Q: What does GGA-PBEsol give for Li4SrBi2 in R-3m?
A: The atomic volume is 23.8 Å³/atom.

Q: What does HSEsol give for cubic rubidium calcium hydride in Pm-3m?
A: The atomic volume is 18.0 Å³/atom.
In the lab, it shows a volume of 18.80 Å³/atom (diffraction).

Task: estimate the MACE-MPA-0 (machine-learned potential) result for tetragonal AuSrP in I-4m2.
Answer: atomic volume 23.7 Å³/atom

Q: What does SevenNet-l3i5 (machine-learned potential) give for Al3PAs2 in C2/m?
A: The atomic volume is 17.7 Å³/atom.

Q: What does PET-OMAD-S (machine-learned potential) give for monoclinic Mg5SrSe5S in Cm?
A: The atomic volume is 21.3 Å³/atom.

Q: What does PET-MAD-S 1.6 (machine-learned potential) give for orthorhombic W6NbTa in Imm2?
A: The atomic volume is 16.4 Å³/atom.

Q: What does HSE12s give for ZrTl2Ga in Fmmm?
A: The atomic volume is 21.7 Å³/atom.

Task: estimate the GGA-PBEsol result for Ti2V2N in P4/mmm.
Answer: atomic volume 12.9 Å³/atom

Task: estimate the GGA-PBEsol result for orthorhombic CuCsSe in Cmcm.
Answer: atomic volume 35.3 Å³/atom

Q: What does SevenNet-l3i5 (machine-learned potential) give for tetragonal ZnLiRbO2 in I-4m2?
A: The atomic volume is 14.8 Å³/atom.

Q: What does HSE06+D3 give for W2S2SeTe in Cm?
A: The atomic volume is 20.2 Å³/atom.

Task: estimate the Stillinger-Weber (force field) result for tetragonal HgCdZn2Te4 in I-42m.
Answer: atomic volume 31.0 Å³/atom

Q: What does r²SCAN give for MgZr2In in I4/mmm?
A: The atomic volume is 21.8 Å³/atom.

Task: estimate the SevenNet-0 (machine-learned potential) result for tetragonal InPt8 in I4/mmm.
Answer: atomic volume 16.2 Å³/atom

Task: estimate the GGA-PBEsol result for monoclinic BiSbSi2O7 in C2.
Answer: atomic volume 13.5 Å³/atom

Q: What does GGA-PBEsol give for orthorhombic Fe2Ti4As3 in Amm2?
A: The atomic volume is 13.9 Å³/atom.